DFT results

| compound | symmetry | system | observed | theory | remark | calculated smallest direct gap [eV] |
|---|---|---|---|---|---|---|
| cubic LAO | - | - | LaAlO3 (perovskite, R-3c): band gap 5.6 eV | GW (G0W0@PBE) | - | 4.926 |
| ordered W0.5Mo0.5S2 | Pmma | at a pressure of 1 GPa | W0.5Mo0.5S2 (alloy, 2H, P63/mmc) at ambient pressure: smallest direct gap 1.94 eV (80 K, reflectance spectroscopy) | r2SCAN+rVV10 | - | 1.650 |
| HfGeSi2O8 | P3m1 | - | - | PBEsol | - | 4.295 |
| rubidium lithium sulfate | P63 | - | - | r2SCAN | - | 5.984 |
| ordered Mg0.5Cd0.5Te | I-42d | uniaxial strain ε = +2% along [001] | - | PBE0 | - | 2.992 |
| ZrSi5N8 | I-4 | - | - | HSE06@PBE | - | 4.788 |
| KNbO2S | P4mm | +3% biaxial strain parallel to (001) | - | PW91 | - | 1.887 |
| BiSbSe3 | C2/m | - | - | HSE06 | doubtful: the step to a band edge, which was taken from another method's bands, may not hold here | 0.155 |
| ordered Mg0.5Zn0.5O | P3m1 | +0.5% biaxial strain parallel to (0001) | Mg0.5Zn0.5O (alloy, P63mc): band gap 4.5 eV (film) | HSE06@PBE | - | 3.700 |
| Sn2OF2 | C2/m | -1% biaxial strain parallel to (001) | - | HSE06@PBE | - | 3.347 |
| HfZr2GeO8 | Amm2 | - | - | PBEsol | - | 2.540 |
| GeCO4 | P21 | cell parameters taken from SiCO4 | - | HSE06@PBE | - | 5.746 |
| alpha-PbO2-type stannic oxide | - | -1% biaxial strain parallel to (010) | SnO2 (Pbcn): band gap 3.74 eV (film, optical transmission) | LDA | - | 1.115 |
| KLaHf2O6 | Pmm2 | - | - | GW (G0W0@PBE) | - | 5.596 |
| MgZrO3 | Pm-3m | - | - | PBE0@PBE | - | 3.301 |
| Ge6STe5 | P1 | - | - | HSE06@PBE | - | 0.837 |